Computed values

Calculations on tetragonal Ag3 Mg1 (I4/mmm, #139) with HSE06 yield a volume per atom of 18 Å3/atom. Experiment gives Ag3 Mg1 (Pm-3m) a volume of 17.34 Å³/atom (diffraction).
Calculations on tetragonal Ba1 Ge1 P1 Rh2 (I4mm, #107) with PBEsol yield a volume per atom of 20 Å3/atom.
Calculations on rhombohedral cadmium telluride (R3m, #160) with PBEsol yield a volume per atom of 34 Å3/atom. In experiments on CdTe (F-43m), the volume is 34.01 Å³/atom (diffraction).
With BLYP+SOC, we obtain for Fr2PbCl4 (I4/mmm) a volume per atom of 45 Å3/atom.
With optB88-vdW, we obtain for orthorhombic Br1 Cs2 I3 Pb1 (Immm, #71) a volume per atom of 52 Å3/atom.
With PET-OMat-S (machine-learned potential), we obtain for orthorhombic Cd1 Hg2 S3 (Imm2, #44) a volume per atom of 27 Å3/atom.
With PET-MAD-S 1.6 (machine-learned potential), we obtain for NaK2P (Fm-3m) a volume per atom of 29 Å3/atom.
Calculations on CaN2 (I4/mmm) with HSE12 yield a volume per atom of 13 Å3/atom.
Calculations on PbMgS2 (R-3m) with LDA yield a volume per atom of 21 Å3/atom.
With LDA, we obtain for orthorhombic zinc metagermanate (Amm2, #38) a volume per atom of 14 Å3/atom.
Calculations on hexagonal Se1 Zr2 (P63/mmc, #194) (+1% (11-20) biaxial strain) with HSE06 yield a volume per atom of 22 Å3/atom. In the lab, unstrained Se1 Zr2 (Pnnm) shows a volume of 19.98 Å³/atom (diffraction).
Calculations on triclinic Al4 Ga1 N1 P4 (P1, #1) with PBEsol yield a volume per atom of 18 Å3/atom.